DFT results

When BiFeO3 (R3c) is measured, the volume is 12.36 Å³/atom (296 K, diffraction). Within DFT (r2SCAN), orthorhombic BiFeO<sub>3</sub> (remark: not the ground state; doubtful) is found to have a V/N of 12.1 A^3/atom.
Within MS-B86bl, As substituting for Si (6-fold site) in Hf2Ni12Si7 (space group P-3) (1 in 14) (remark: doubtful: the average over energy may be far from the value at the Fermi level itself, and can even change the other way) is found to have an electronic DOS in a window of about ±0.4 eV centered on the Fermi energy of 0.501 states/eV per atom.
Within DFT (r2SCAN), a neutral titanium vacancy defect (v<sub>Ti</sub>) (13-fold site) in Ti<sub>6</sub>NiAl<sub>2</sub> (space group P-62m) (relative to the pure elements, supercell of 27 atoms) is found to have an E<sub>f</sub> of 2.86 eV.
The (010) face of Ni<sub>7</sub>Al<sub>3</sub> (space group C2/m) (5.4 Å slab) was studied in optPBE-vdW, where its work function Φ equals 4.85 eV.
The neutral antimony self-interstitial (Sb<sub>i</sub>) in BaIrSbO<sub>6</sub> (space group P312) (cell size N<sub>atoms</sub> = 27) was studied in mBEEF, where its net μ<sub>spin</sub> per cell equals 0.997 μB and its largest local magnetic moment (spin contribution) equals 0.348 μB.
Cu2ZnSiS2Te2 (space group Fmm2) was studied in M06-SX, where its electron band mass equals 0.28 m_0.
The (11-20) face of Sc<sub>4</sub>Ag<sub>2</sub>ZnGa (space group R-3m) (11.8 Å slab) was studied in HISS, where its computed bandgap equals 0.00 eV.
Within DFT (r2SCAN), a neutral Ag vacancy in AgF (space group P63/mmc) (36-atom cell) is found to have an average outward movement of the atoms coordinating the defect site of 0.116 Å and a maximum host-atom displacement of 0.142 Å.
Within PET-OMat-S (machine-learned potential), TbTi2Ga4 (space group I4/mmm) is found to have a formation energy per atom of -0.54 eV atom⁻¹.
The (100) surface of WAl (space group P4/nmm) (13.0 Å film) was studied in rev-vdW-DF2, where its computed bandgap equals 0.00 eV.
A neutral Hg-on-P antisite in Cs4HgP2 (space group R-3m) (28-atom cell, from the pure elements) was studied in hybrid DFT (HSE06) (remark: doubtful: it includes the strain energy of another functional's geometry), where its E<sub>f</sub> equals 1.52 eV.
A neutral germanium vacancy defect (v<sub>Ge</sub>) in Pd<sub>6</sub>Ge<sub>2</sub>S (space group P31m) (cell size N<sub>atoms</sub> = 27) was studied in EV93, where its electronic DOS in a window of about ±0.4 eV centered on the Fermi energy equals 0.348 states/eV per atom.
Within DFT (PBEsol), Sc substituting for Pt in PtN2 (space group Pa-3) (1 in 8) is found to have a substitution energy of -2.17 eV.
BaSrLa<sub>2</sub>Cu<sub>2</sub>S<sub>6</sub> (space group Amm2) was studied in DFT (r2SCAN), where its calculated density equals 4.642 g/cc, its nearest-neighbor distance averaged over all atoms equals 2.568 Å, its a equals 10.83 Å, its unit-cell edge length b equals 4.102 Å, its unit cell dimension c equals 13.24 Å and its mean Ba–neighbor distance (6 nearest neighbors) equals 3.177 Å.
Within HSE06+D3, InSe (space group P-1) (remark: doubtful: it relaxed to a cell whose proportions differ from the given one's by over 8%) is found to have a V/N of 28.3 A^3/atom.
Within r2SCAN+rVV10, a neutral tin vacancy defect (v<sub>Sn</sub>) in La<sub>4</sub>CoSnBi (space group P2<sub>1</sub>/m) (relative to the pure elements, supercell of 28 atoms) is found to have an E<sub>f</sub> of 3.34 eV.
Within DFT (PBEsol), the (10-10) surface of Zr2Pd4ZnAl (space group P-3m1) (3.7 Å film) is found to have an electronic DOS in a window of about ±0.2 eV centered on the Fermi energy of 0.797 states/eV per atom.
Ge<sub>2</sub>Sn<sub>2</sub>Se<sub>3</sub>Te (space group Amm2) was studied in rVV10, where its electron band mass equals 0.26 m_0.
Lithium replacing gold (Li<sub>Au</sub>) (12-fold site) in Au<sub>7</sub>Cu<sub>2</sub> (space group P-62m) (1/21 substitution) was studied in r2SCAN+rVV10 (remark: doubtful), where its electronic DOS in a window of about ±0.4 eV centered on the Fermi energy equals 0.286 states/eV per atom.
The (110) face of YScPd<sub>2</sub> (space group P4/mmm) (4.7 Å slab) was studied in DFT (r2SCAN) (remark: doubtful), where its electronic DOS in a window of about ±0.2 eV centered on the Fermi energy equals 0.782 states/eV per atom.
Within DFT (r2SCAN), a neutral gallium antisite on the phosphorus site (Ga<sub>P</sub>) (site 1 of 3) in GaAlPSb (space group P3m1) (cell size N<sub>atoms</sub> = 48) (remark: doubtful: the moment doesn't fit the electron count, so bands are partly filled on this k-mesh) is found to have a net μ<sub>spin</sub> per cell of 1.484 μB and a largest local magnetic moment (spin contribution) of 0.184 μB.
Within DD-r2SCANH, Hf2S3Se (space group P21/m) is found to have a computed largest energy gap near the Fermi level of 1.845 eV and a computed E<sub>LUMO</sub> − E<sub>HOMO</sub> of 1.845 eV.
Within hybrid DFT (HSE06), a neutral selenium antisite on the sulfur site (Se<sub>S</sub>) (site 2 of 2) in Pb<sub>4</sub>S<sub>3</sub>Se (space group R-3m) (relative to the pure elements, supercell of 32 atoms) (remark: doubtful: it includes the strain energy of another functional's geometry) is found to have an E<sub>f</sub> of -0.04 eV.
Within DFT (r2SCAN), the (100) surface of SrNi2Ga2 (space group P4/nmm) (8.4 Å film) is found to have a computed bandgap of 0.00 eV.